Calculated properties

When tetragonal perovskite PbVO3 is calculated with rev-vdW-DF2, the volume is 13.5 Å3/atom. Experimentally, it has a volume of 13.49 Å³/atom (293 K, diffraction).
We ran PBE+D3(BJ) on monoclinic HfZrV2S8 (P2/m) (AFM, alternating (001) planes) and found that its volume is 18.8 Å3/atom.
When hexagonal Ni7Al2Ga2 (P-6m2) (biaxially strained by -1% in the (0001) plane) is calculated with PBE, the theoretical band gap is 0.00 eV.
When rhombohedral NbSSe (R3m) (biaxially strained by +0.8% in the (0001) plane) is calculated with LDA, the electronic DOS in a window of about ±0.2 eV centered on the Fermi energy is 0.915 states/eV per atom and the mean Fermi velocity ⟨v_F⟩ is 2.268 10⁵ m/s.
We ran rev-vdW-DF2 on rhombohedral GeScSbS4 (R3m) and found that its theoretical minimum direct band gap is 0.397 eV.
When orthorhombic CuAlCl4 (Cmmm) (6 GPa) is calculated with GW (G0W0@PBE), the theoretical minimum direct band gap is 3.159 eV. When CuAlCl4 (P-42c) at ambient pressure is measured, the optical gap is 4.39 eV (powder, diffuse reflectance).
When trigonal W3MoS2Se6 (P3m1) (+2.4% uniaxial deformation along [11-20]) is calculated with GFN1-xTB (tight binding), the orientationally averaged effective hole mass (harmonic average) is 0.734 mₑ, the E_strained − E_unstrained is 5.224 meV/atom and the uniaxial stress σ (positive in tension) is 3.667 GPa.
When monoclinic ordered Ge0.5Si0.5O2 (P2_1) (+3% uniaxial deformation along [100]) is calculated with HSE06@PBE, the theoretical minimum direct band gap is 5.878 eV.
We ran PBEsol on a sheet of CdI2 and found that its IP is 6.29 eV.
When orthorhombic LaGaO3 (Imma) (+0.75% uniaxial deformation along [001]) is calculated with MACE-MPA-0+D3(BJ) (machine-learned potential), the volume is 11.9 Å3/atom. When unstrained LaGaO3 (Pnma) is measured, the volume is 11.74 Å³/atom (diffraction).
We ran PBE on IrRhCo2 (P3m1) and found that its magnetic moment per atom is 0.85 μB per atom.
We ran vdW-DF-cx on orthorhombic GeTiO2Se (Pmm2) and found that its volume is 15.7 Å3/atom.